SG4 predicts that PbCu2O2 (I41/amd, #141) has a volume per atom of 14.7 A^3/atom. In experiments on PbCu2O2 (C2/c), the volume is 15.08 Å³/atom (diffraction).
PBEsol predicts that Ba2Sr8Mg (C2/m) (remark: without LO-TO splitting) has a highest phonon wavenumber at q = 0 (without LO–TO splitting) of 115 cm-1.
r2SCAN predicts that Ge substituting for Ni in CuAl2-type Ta2Ni (I4/mcm) (1 in 8) has a length of lattice vector a of 6.206 Å, a cell parameter along the c axis of 4.865 Å, a mean distance between the dopant and its 10 nearest neighbours of 2.639 Å and an atomic volume change ΔΩ/Ω_0 of 1.012 %.
LDA gives Sc6Ru5Fe (Immm, #71) an average DOS within approximately ±0.4 eV of the Fermi level of 0.949 states/eV per atom, a spin polarization ratio near the Fermi energy of -30.27 % and a maximum spin magnetic moment on a single atom of 1.750 μ_B.
PET-MAD-S 1.6 (machine-learned potential) predicts that Nb substituting for W in VWCr2 (P4/mmm) (1 in 8) has a substitution energy E_sub of 0.34 eV.
PBEsol gives Co10InRh3Ni2 (Pm, #6) an average distance from In to its 12 nearest neighbors of 2.643 Å and an average distance from Rh to its 12 nearest neighbors of 2.595 Å.
r2SCAN gives the (1 0 0) face of YFeCrSi2 (I-4m2, #119) (d_slab = 5.8 Å) a total magnetic moment per atom of 0.93 μB/atom.
PET-OMat-S (machine-learned potential) gives MoNi2Si3 (R3m, #160) a volume per atom of 13.9 A^3/atom.